First-principles data

compound  space group  case  method  V/N [Å^3/atom]  observed
HfPtS4  P2/m  +3% equibiaxial strain in (100)  r2SCAN+D3(BJ)  21  -
CrB-type ThRh  -  -  MACE-MPA-0 (machine-learned potential)  23  -
Au2ClI  P4mm  -  r2SCAN+D4  26  -
rock-salt ScN  Fm-3m  -  GGA-PBE  11  volume 11.46 Å³/atom (diffraction)
Ta3Nb4N7  I4/mmm  ordered I4/mmm structure with 38% unlike-atom pairs  GGA-PBE  11  -
Mg2ZnO3  P-3m1  -1% equibiaxial strain in (0001)  rigid-ion Morse (force field)  11  -
L10 NiFe  P4/mmm  -  SevenNet-0 (machine-learned potential)  11  volume 11.49 Å³/atom (diffraction)
K4NiFe2O6  C2/m  -  PBE+U  18  -
TaWMoAs3  Amm2  -  GGA-PBEsol  16  -
ScNbGe2  Pmn2_1  +0.75% equibiaxial strain in (100)  GGA-PBE  18  -
NiHfNb2O8  P2  -  PBE+U  12  -
Ru4Ge3Si  R3  -  GGA-PBEsol  14  -
CaNb2V2O11  R-3m  -  PBE+U  15  -
SiGe  P3m1  +0.75% axial strain in the [0001] direction  GGA-PBEsol  22  -
W  Im-3m  -1% equibiaxial strain in (001)  spline MEAM (force field)  16  unstrained W (Im-3m): volume 15.85 Å³/atom (298 K, diffraction)
InGaSb2  P3m1  -  LAK  34  -